At the RPA level, cubic rubidium calcium trifluoride (geometry: r2SCAN) shows an incompressibility of 55 GPa. Experimentally, it has a bulk modulus of 50.33 GPa (perovskite, 298 K, adiabatic, ultrasonic pulse).
According to vdW-DF2, alpha-TiAu has a lattice parameter along the a axis of 3.422 Å and a c of 6.368 Å. Experiment gives it a = 3.33 Å (TiCu type (B11), room-temperature phase).
At the hybrid DFT (HSE06) level, defect chalcopyrite cadmium indium telluride (I-4) (structure relaxed with r2SCAN+rVV10) shows a calculated E_g (direct) of 1.67 eV. Experiment gives it a smallest direct gap of 1.25 eV.
According to r²SCAN+D3, MoI2 (Cmce) has an enthalpy of formation of -0.42 eV atom⁻¹. Experimentally, MoI2 (Cmce) has a formation enthalpy of -105 kJ/mol.
At the DFT-PBE level, D03 triiron aluminide shows a lattice parameter along the a axis of 5.740 Å. Experimentally, it has a = 5.793 Å (D03, XRD).
According to r²SCAN+D3, gallium(III) phosphide has a static ε_r of 11.2. Measurements on it find a static permittivity of 11.1 (cubic).
At the DFT (r2SCAN) level, chalcopyrite cadmium tin diarsenide (I-42d) shows an elastic stiffness coefficient c33 of 75.5 GPa, an elastic stiffness coefficient c44 of 35.2 GPa and an elastic stiffness coefficient c66 of 34.1 GPa.
At the r²SCANh level, hexagonal perovskite Ba5Ta4O15 shows a lattice parameter along the a axis of 5.788 Å and a c of 11.830 Å. In experiments on it, a = 5.79, c = 11.75 Å (Ba5Ta4O15 type).
At the r²SCANh level, tetragonal gadolinium dicarbide shows a m_spin(Gd) of 6.97 μ_B.
At the B3LYP level, indium(III) fluoride (R-3c) shows a lattice parameter along the a axis of 5.687 Å and a c of 14.490 Å. Measurements on it find a = 5.419, c = 14.43 Å (VF3 type).
At the HSE06+D3 level, 2H-tungsten(IV) selenide shows an enthalpy of formation of -0.64 eV atom⁻¹. When it is measured, the formation enthalpy is -185.3 kJ/mol (298 K).
According to DFT-PBEsol, cubic europium titanium oxide (remark: in its own antiferromagnetic order) has a net magnetic moment μ of 0.00 Bohr magnetons per atom. In the lab, EuTiO3 (perovskite, slightly tetragonal at low temperature, I4/mcm) shows a saturation moment per atom of 1.346 μB (powder, SQUID magnetometry).
According to BLYP, cubic Laves phase ZrCo2 has a lattice parameter along the a axis of 6.983 Å. As measured, ZrCo2 (Fd-3m) has a = 6.951 Å (MgCu2 type (C15)).
At the SCAN level, CaMg2Bi2 (P-3m1) shows a lattice parameter along the a axis of 4.745 Å and a c of 7.646 Å. In the lab, it shows a = 4.724 Å (trigonal CaAl2Si2-type, 300 K, powder XRD).
At the revTPSS level, pyrite-type ruthenium diselenide shows a calculated E_gap of 0.23 eV. In the lab, RuSe2 (Pa-3) shows a band gap of 0.9 eV.
At the PBE0 level, wurtzite-derived Zn2PN3 shows a lattice parameter along the a axis of 9.351 Å, a lattice constant b of 5.458 Å and a c of 4.923 Å. When Zn2PN3 (Cmc21) is measured, a = 9.418, b = 5.44, c = 4.948 Å (powder X-ray diffraction, on the paper's own axes).
According to HSEsol, YB4 (P4/mbm) has a lattice parameter along the a axis of 7.052 Å and a c of 3.986 Å. Experiment gives it a = 7.086, c = 4.012 Å (tetragonal).
At the DFT-PBE level, YbPO4 (I41/amd) shows a lattice parameter along the a axis of 6.935 Å and a c of 6.048 Å. Experimentally, it has a = 6.824, c = 5.98 Å (zircon).
At the r²SCAN+rVV10 level, titanium dodecaberyllide (I4/mmm) shows an elastic stiffness coefficient c33 of 309 GPa, an elastic stiffness coefficient c44 of 138 GPa and an elastic stiffness coefficient c66 of 123 GPa.
At the PET-MAD (a learned potential that was trained on r²SCAN), at its own relaxed structure and not DFT's level, YCu2 intermetallic (Imma) shows an enthalpy of formation of -0.25 eV atom⁻¹.
At the r²SCAN0 level, the thallium copper tin sulfide Tl2Cu2SnS4 (Ibam) shows a calculated E_gap of 2.14 eV. As measured, it has a band gap of 1.4 eV (powder).
At the DFT (r2SCAN) level, filled skutterudite LaRu4P12 shows an elastic stiffness coefficient c33 of 316 GPa, an elastic stiffness coefficient c44 of 113 GPa and an elastic stiffness coefficient c66 of 113 GPa.
At the HSE06+D3 level, CdCl2-type cobalt dichloride (remark: D3 may have made this false; in its own antiferromagnetic order) shows a net magnetic moment μ of 0.00 Bohr magnetons per atom.
At the B3LYP level, PrRu4P12 (Im-3) shows an incompressibility of 158 GPa. When it is measured, the bulk modulus is 207 GPa (give or take 12, at room temperature, by x-ray diffraction under pressure, on a powder).